Simulation summary

crystal; symmetry; system; method; remark; result; observed
TiNbCu2; Pmm2; -; PBE; -; "density of states within about 0.2 eV of the Fermi level 0.737 states/eV per atom; mean Fermi velocity 3.751 10⁵ m/s"; -
Al4P2AsSb; Cm, No. 8; -; PBEsol; -; volume 23.0 Å³/atom; -
ScSbSe2Te; R3m, No. 160; uniaxial [1-100] strain of +2.25%; PBE+D3(BJ); -; volume 26.5 Å³/atom; -
Sn4Ga2Mn6Eu; P6/mmm, No. 191; -; PBE+U; -; net moment 0.60 μB/atom; -
MnMo; Cmmm, No. 65; uniaxial [100] strain of +1%; PBEsol; -; net moment 0.67 μB/atom; -
ZrO2; P42/nmc; -3% biaxial strain in the (100) plane; PBE; without LO-TO splitting; top optical phonon 659 cm-1; unstrained ZrO2 (tetragonal, P42/nmc): highest zone-centre phonon = 648 cm⁻¹ (powder, Raman spectroscopy)
rock-salt strontium selenide; Fm-3m, No. 225; -; PBEsol; -; calculated band gap 2.04 eV; band gap = 3.81 eV (NaCl type, single crystal, 2 K, indirect, X conduction band to Gamma valence band)
ScInN2; P3m1, No. 156; uniaxial [1-100] strain of +1%; MACE-MPA-0+D3(BJ) (machine-learned potential); -; "energy relative to the unstrained cell 0.569 meV/atom; uniaxial stress, positive in tension 1.235 GPa"; -
CuAl3; P4/mmm; -; LDA; -; "density of states within about 0.2 eV of the Fermi level 0.284 states/eV per atom; mean Fermi velocity 10.56 10⁵ m/s; shear modulus (Hill average) 53.89 GPa; Young's modulus (Hill average) 137.3 GPa; energy relative to the C2/m structure -46.26 meV/atom; Poisson's ratio (Hill average) 0.274"; -
ReSn2WS8; P3m1, No. 156; -; rev-vdW-DF2; -; density of states within about 0.4 eV of the Fermi level 0.217 states/eV per atom; -
NaFeO2 (sodium ferrite); C2/m, No. 12; -; HSE06; -; calculated band gap 2.81 eV; -
PbSnCl4; C2/m; -; GLLB-SC; doubtful; hole mass (harmonic mean over directions) 4.039 m_e; -
MoS2; -; sheet, +0.8% biaxial strain in its plane; r²SCAN; -; electron affinity 4.58 eV; -
RuFeCr2N; P4/mmm, No. 123; (110)-plane biaxial strain: -1%; PBEsol; -; strain normal to the (110) plane 0.718 %; -
GeSiO4; Cmmm, No. 65; sheared by +4.5% between the [001] and [010] axes; PET-OMAD-S (machine-learned potential); -; "energy relative to the unstrained cell 8.556 meV/atom; shear stress 7.025 GPa"; -
lanthanum zirconate pyrochlore; -; -; PBEsol; -; volume 14.1 Å³/atom; volume = 14.35 Å³/atom (diffraction)